Cs1 Fe1 Nb1 O4 (I-4, no. 82)
functional: r2SCAN+rVV10
formation energy per atom: -2.26 eV/atom

Cs1 Rb1 Te1 (Pnma, no. 62)
functional: r²SCAN
ρ: 3.86 g/cm3
E_compound − E_competing phases: -17 meV per atom
cohesive energy (E_coh): 2.47 eV/atom

Ba1 Cr1 F6 (R-3m, no. 166)
functional: r2SCAN+rVV10
ρ: 4.62 g/cm3
E_compound − E_competing phases: -109 meV per atom
cohesive energy (E_coh): 4.86 eV/atom

Al1 Cl6 Y1 (Cc, no. 9)
functional: r2SCAN+rVV10
mean atomic volume: 33.5 Å³ per atom

Ag1 In1 Te4 Zn2 (I-42m, no. 121)
functional: HSE
mean atomic volume: 31.5 Å³ per atom

Bi1 O4 Y1 (P2/c, no. 13)
functional: HSE
theoretical minimum direct band gap: 2.22 eV

Ag1 Cs2 I6 Sc1 (Fm-3m, no. 225)
functional: HSE
theoretical minimum direct band gap: 3.11 eV

Cr1 La1 S3 (Pnma, no. 62)
functional: GGA-PBE
maximum magnetic moment on an individual atom: 2.58 μ_B
magnetization: 0.00 T
lowest energy among non-FM spin configurations, referenced to FM: -25 meV per magnetic atom

KAsO3 (potassium metaarsenate) (C2221, no. 20)
functional: HSE
mean atomic volume: 18.2 Å³ per atom
measured: KAsO3 (P21/c): volume 17.18 Å³/atom (100 K, diffraction)

Hg3O (P3121)
functional: r2SCAN+rVV10
shear modulus: 13.4 GPa
Young's modulus E: 36.5 GPa

RbAu2IBr6 (P1)
functional: HSE
theoretical minimum direct band gap: 1.61 eV

Ag1 Cu1 F4 (P-1, no. 2)
functional: r²SCAN
maximum magnetic moment on an individual atom: 0.68 μ_B
magnetization: 0.00 T
lowest energy among non-FM spin configurations, referenced to FM: -112 meV per magnetic atom

Rb2HgVCl6 (P-3m1)
functional: r2SCAN+U
formation energy per atom: -1.62 eV/atom

α-Fe2O3 (R-3c)
functional: r2SCAN+U+rVV10
largest altermagnetic band splitting: 0.42 eV
average AM spin splitting: 0.072 eV
altermagnetic (AM) stabilisation energy ΔE = min(E_non-AM) − min(EAM): 84.3 meV per magnetic atom

Fe2 Mo3 N6 (P6322, no. 182)
functional: r²SCAN
net spin moment: 0.00 μB/atom

LiBO2 (lithium metaborate) (P212121, no. 19), gap: HSE06, wavelength: 193, thickness: 500
functional: r2SCAN with independent particles and HSE06's gap, at long wavelengths
long-wavelength refractive index (IPA): 1.64
long-wavelength birefringence in the independent-particle approximation: 0.004